We ran r2SCAN meta-GGA on Pb2Zn2SeTe3 (space group P-4m2) (at 3 GPa) and found that its V/N is 32.1 A^3/atom. We ran DFT (PBEsol) on Zr2B3 (space group Cmcm) (+2% uniaxial strain along [001]) and found that its V/N is 11.5 A^3/atom. We ran DFT (PBEsol) on MgHg₂SSe₂ (space group Cmc2₁, #36) and found that its V/N is 26.7 A^3/atom. We ran r2SCAN meta-GGA on ordered Mg₀.₇₅Zn₀.₂₅Sn₀.₅Si₀.₅O₃ (space group P1, #1) and found that its V/N is 11.1 A^3/atom. When TiV₃C₃ (space group R3m, #160) (biaxially strained by +3% in the (0001) plane) is calculated with CHGNet 0.3.0 (machine-learned potential), the V/N is 10.6 A^3/atom. We ran DFT (PBEsol) on PtAu₂Fe₄ (space group Cmmm, #65) and found that its V/N is 13.9 A^3/atom. When VPd₃ (space group Pm-3m, #221) (biaxially strained by -1% in the (001) plane) is calculated with MEAM (force field), the V/N is 14.4 A^3/atom. In experiments on unstrained VPd3 (I4/mmm), the volume is 14.34 Å³/atom (diffraction). We ran DFT-LDA on C₁₂H₄F₄Cl₂O₂ (space group P-1, #2) (pressure: 1 GPa) and found that its V/N is 10.2 A^3/atom. We ran rVV10 on Hf2ReS3Se3 (space group Cm) and found that its V/N is 22.3 A^3/atom. We ran SevenNet-0 (machine-learned potential) on MgV₂O₄ (space group I4₁/amd, #141) (pressure: 5 GPa) (remark: doubtful) and found that its V/N is 10.8 A^3/atom. Experimentally, MgV2O4 (Fd-3m) at ambient pressure has a volume of 10.66 Å³/atom (diffraction). We ran MACE-MPA-0 (machine-learned potential) on MgSnS₂ (space group Pmm2, #25) and found that its V/N is 21.7 A^3/atom. We ran MACE-MPA-0 (machine-learned potential) on Al₂TiO₅ (aluminium titanate) (space group Pnnm, #58) and found that its V/N is 12.1 A^3/atom. We ran DFT (PBEsol) on Ti2BN (space group Cmcm) (-1.5% uniaxial strain along [010]) and found that its V/N is 9.8 A^3/atom. When CuAl2-type AgIn₂ (-0.75% uniaxial deformation along [001]) is calculated with DFT (PBEsol), the V/N is 21.6 A^3/atom. In experiments on unstrained AgIn2 (I4/mcm), the volume is 22.17 Å³/atom (diffraction). We ran r2SCAN+D3(BJ) on WTiSSe₃ (space group C2/m, #12) (pressure: 1 GPa) and found that its V/N is 20.2 A^3/atom. When Ni₇GaAs₂ (space group I4/mmm, #139) is calculated with DFT (PBEsol), the V/N is 12.2 A^3/atom.